WC predicts that a sheet of ZrSe2 (+3% uniaxial strain in its plane, at right angles to a shortest lattice vector) has a theoretical band gap of 0.4 eV. PBEsol+SOC gives AlB2-type ZrB2 (P6/mmm) a theoretical band gap of 0.0 eV. PBEsol predicts that CoPt<sub>2</sub>Ni (Pmmm) (+1.5% biaxial strain parallel to (100)) has a theoretical band gap of 0.0 eV. r²SCAN predicts that ordered Hg<sub>0.5</sub>Zn<sub>0.5</sub>Al<sub>3</sub> (P4/mmm) has a theoretical band gap of 0.0 eV. LDA gives ordered In<sub>0.5</sub>Al<sub>0.5</sub>P (P-4m2) a theoretical band gap of 1.5 eV. Experimentally, In0.5Al0.5P (alloy, F-43m) has a smallest direct gap of 2.69 eV (film, 5 K). r²SCAN predicts that ordered Hf<sub>0.5</sub>Ti<sub>0.5</sub>O<sub>2</sub> (Pmmm) (-2.4% uniaxial deformation along [100]) has a theoretical band gap of 2.3 eV. Measurements on Hf0.5Ti0.5O2 (orthorhombic, Pbcn) find an optical gap of 3.42 eV (film, annealed, indirect allowed transition, XPS Hf:Ti 0.38:0.62, optical absorption). PBE0@PBE gives Mo4S5Se3 (Pm) a theoretical band gap of 1.8 eV. rSCAN predicts that anti-rutile Ti<sub>2</sub>N has a theoretical band gap of 0.0 eV. PBE predicts that Cd<sub>3</sub>B<sub>2</sub>Pb<sub>3</sub>C<sub>2</sub> (P-6m2) (P = 4 GPa) has a theoretical band gap of 0.0 eV. LDA gives Cs<sub>2</sub>PbGeO<sub>4</sub> (C2) a theoretical band gap of 2.4 eV. LDA predicts that ordered Hf<sub>0.5</sub>Zr<sub>0.5</sub>Se<sub>2</sub> (P-3m1) (+2.25% biaxial strain parallel to (0001)) (remark: doubtful: the gap is so narrow that the bands may be crossed or inverted) has a theoretical band gap of 0.1 eV. HSE06@PBE predicts that WMoO6 (P4mm) (+2% biaxial strain in the (001) plane, other dimensions held) has a theoretical band gap of 1.8 eV.